TaVCo$_6$ in P-6m2 / MACE-MPA-0 (machine-learned potential) / formation energy from the elements -0.2 eV/atom
CrN in I4/mmm, shear strain of +1.5% between the [110] and [001] directions / DFT-PBEsol / maximum atom-resolved spin moment 2.175 μB / energy relative to the unstrained structure 0.504 meV per atom / shear stress 1.290 GPa [lab value: unstrained CrN (phase not stated): ordered moment = 2.36 μB (for Cr, 4.2 K, low-temperature distorted phase, neutron diffraction)]
Pd4SiGe3 in Pm / DFT-r2SCAN / a 5.761 Å / b lattice parameter 3.512 Å / lattice parameter c 6.255 Å / crystallographic density D$_x$ 8.815 g/cc / average nearest-neighbour interatomic distance 2.480 Å / β (conventional cell) 90.06 °
LiMgSn in P63/mmc / MACE-MPA-0 (machine-learned potential) / formation energy from the elements -0.2 eV/atom
ZrTaN$_2$ in P-3m1 / LAK / N(E) within ~0.2 eV of E$_F$ 0.378 states/eV per atom / ⟨v$_F$⟩ 5.254 10⁵ m/s
MoP$_2$ in C2/m / DFT-PBEsol / calculated VBM–CBM gap 0.0 eV [lab value: MoP2 (orthorhombic Cmc21): band gap = 0 eV (metallic, no gap)]
PbSi$_5$Ge$_6$ in P3m1 / DFT-PBE / N(E) within ~0.4 eV of E$_F$ 0.123 states/eV per atom
YInGaN$_3$ in C2/m / DFT-PBE / effective mass of electrons 0.11 m_0
ordered Ga$_{0.75}$Al$_{0.25}$N in Amm2 / DFT-PBEsol / effective mass of electrons 0.20 m_0
BAlNP in R3m, biaxially strained by +2% in the (0001) plane / DFT-PBEsol / ε$_s$ 10
PbGe in F-43m / DFT (LDA) / N(E) within ~0.2 eV of E$_F$ 0.157 states/eV per atom / ⟨v$_F$⟩ 8.407 10⁵ m/s
MgZnGe$_2$O$_6$ in R3 / DFT-PBEsol / min. optical phonon freq. at Γ (imag. as negative) 133.3 cm⁻¹
PbHfSi$_2$O$_8$ in Imm2 / DFT-r2SCAN / direction-averaged hole mass m$_h$ (harmonic mean) 1.749 m_0
rutile GeO$_2$ in P4$_2$/mnm, under 5 GPa pressure / DFT-PBEsol / ε$_s$ 13 [lab value: GeO2 (P42/mnm) at ambient pressure: static permittivity = 14.5 (single crystal, in the basal plane, infrared reflectance)]
Al$_7$P$_4$As$_2$Sb in Cm / DFT-PBEsol / average nearest-neighbor distance at the 4-coordinate Al site 2.439 Å
Ba$_3$HfTi$_2$O$_9$ in P4/mmm / DFT-r2SCAN / calculated minimum direct energy gap 2.340 eV
BaPbSr$_2$Hf$_4$O$_{12}$ in I4/mmm, biaxially strained by +1% in the (001) plane / PET-OMat-S (machine-learned potential) / mean atomic volume 15 Å3/atom
ordered Cd$_{0.5}$Zn$_{0.5}$Te in P3m1, under 1.5 GPa pressure / DFT-PBEsol / direction-averaged hole mass m$_h$ (harmonic mean) 0.201 m_0
V2S5 in I4/mmm, at 1.5 GPa / DFT-PBE / N(E) within ~0.2 eV of E$_F$ 0.648 states/eV per atom / H − H(Cmmm) 120.8 meV per atom
HfSe$_2$, 2D form / HSEsol / calculated minimum direct energy gap 2.236 eV
RuCo$_2$NiSi$_8$ in P4/mmm, under 8 GPa pressure / DFT-r2SCAN / mean atomic volume 13 Å3/atom
YPbSbI2 in P-6m2 / PBE0 / calculated minimum direct energy gap 1.672 eV
Li$_2$AgAl in F-43m / PBEsol+D3(BJ) / N(E) within ~0.2 eV of E$_F$ 0.306 states/eV per atom / ⟨v$_F$⟩ 10.21 10⁵ m/s
BiAlCo2 in P2_1, monoclinic / DFT-PBE / shortest Al nearest-neighbour distance 2.405 Å / maximum distance from Al to its first-shell neighbors 2.771 Å